Computed values

BaZrAs2O8 [P-3m1] was studied in HSE06, where its calculated smallest valence-to-conduction band gap at the same k-point equals 5.694 eV.
Ga7AsSb6 [R3m] was studied in PET-MAD-S 1.6 (machine-learned potential), where its average volume per atom equals 28 Å^3/atom.
Within HSE06, MgPdAu6 [I4/mmm] is found to have a density of states within about 0.2 eV of the Fermi energy of 0.260 states/eV per atom.
Cs4AuIBrCl [P2/m] was studied in mBEEF (remark: doubtful), where its hole effective mass m_h* harmonically averaged over directions equals 2.797 m₀.
D03 Fe3Ga (under an applied pressure of 6 GPa) was studied in PBEsol, where its density of states within about 0.2 eV of the Fermi energy equals 0.813 states/eV per atom, its mean Fermi velocity ⟨v_F⟩ equals 2.538 10⁵ m/s, its spin polarisation of the electronic states near the Fermi level equals -32.46 % and its maximum spin magnetic moment on a single atom equals 2.351 μ_B. In the lab, Fe3Ga (Fm-3m) at ambient pressure shows an ordered moment of 1.5 μB (for Fe, 298 K, site A).
Within MACE-MPA-0 (machine-learned potential), Y3CuAl3Sn2 [P-62m] is found to have an isotropic shear modulus μ (Hill approximation) of 37.22 GPa, a modulus of elasticity (Hill average) of 94.85 GPa, a C11 of 104.1 GPa, a C12 of 54.47 GPa, a C13 of 47.71 GPa and a C33 of 123.0 GPa.
Within PBEsol, YTiRu2 [P4/mmm] is found to have an electrical resistivity at 300 K of 6 μΩ·cm.
Cu2HgBrCl2I [P1] was studied in PBEsol, where its longitudinal wave speed c_L in a polycrystal equals 2.385 km/s, its aggregate shear-wave velocity V_S equals 1.201 km/s and its Debye temperature Θ_D from the average sound velocity equals 134.4 K.
Sc2CdGa3 [P3m1] was studied in optB88-vdW, where its density of states within about 0.2 eV of the Fermi energy equals 0.471 states/eV per atom.
ScInGaN3 [P3m1] (uniaxially strained by +1.5% along [0001]) was studied in PBEsol, where its average volume per atom equals 11 Å^3/atom.
Within PET-OMAD-S (machine-learned potential), YSc2InN4 [Cmmm] (+1% biaxial strain in the (001) plane) is found to have a softest optical mode frequency at q = 0 (negative if unstable) of 112.3 cm^-1.
Within PBEsol, RaB2H6 [R3m] is found to have a C13 of 13.92 GPa, a C33 of 19.53 GPa, a C44 of 10.33 GPa, an isotropic Poisson ratio (VRH) of 0.346, a longitudinal wave speed c_L in a polycrystal of 2.821 km/s and an aggregate shear-wave velocity V_S of 1.369 km/s.
Within optB88-vdW, LiScI4 [P2/m] (remark: without LO-TO splitting) is found to have a highest phonon wavenumber at q = 0 (without LO–TO splitting) of 276 cm^-1.
scheelite SrWO4 [I41/a] (+1.5% uniaxial strain along [110], other dimensions held) was studied in SOGGA, where its calculated smallest valence-to-conduction band gap at the same k-point equals 4.469 eV.
Within PET-OMAD-S (machine-learned potential), ScAlN2 [R-3m] (under an applied pressure of 10 GPa) is found to have an average volume per atom of 9 Å^3/atom.
Within HSE06, Pt [R-3m] is found to have an average volume per atom of 15 Å^3/atom. When Pt (Fm-3m) is measured, the volume is 15.09 Å³/atom (diffraction).